DFT results

When MnSr₃N₃ (P6₃/m) is calculated with DFT (r2SCAN), the E_form is -0.88 eV per atom.
When MgZn₂As₂O₈ (P2₁/c) is calculated with DFT (r2SCAN), the E_form is -1.77 eV per atom.
We ran DFT (r2SCAN) on Ga₃PdSr (Cmcm) and found that its E_form is -0.66 eV per atom.
We ran DFT (r2SCAN) on MoSi2-type CuHf₂ and found that its E_form is -0.15 eV per atom.
We ran DFT (r2SCAN) on Ga2AlAs3 (I-4m2) and found that its E_form is -0.51 eV per atom.
We ran DFT (r2SCAN) on Ta₃ZrC₄ (R3̄m) and found that its E_form is -0.79 eV per atom.
We ran DFT (r2SCAN) on Ce2ThS3 (P-3m1) and found that its E_form is -2.24 eV per atom.
We ran hybrid DFT (HSE06) on CaGeO₃ (calcium metagermanate) (R3̄m) and found that its E_form is -2.16 eV per atom. As measured, CaGeO3 (P-1) has a formation enthalpy of -1280 kJ/mol (298 K, thermochemical tables).
When K3Nb(O2)4 (I-42m) is calculated with DFT (r2SCAN), the E_form is -1.54 eV per atom.
We ran DFT (PBEsol) on BaLaBi (I4/mmm) and found that its E_form is -0.80 eV per atom.
When DyCd (Pm-3m) is calculated with DFT (r2SCAN), the E_form is -0.39 eV per atom.
When AgRb₂PS₄ (P1̄) is calculated with HSE06+D3, the E_form is -0.90 eV per atom.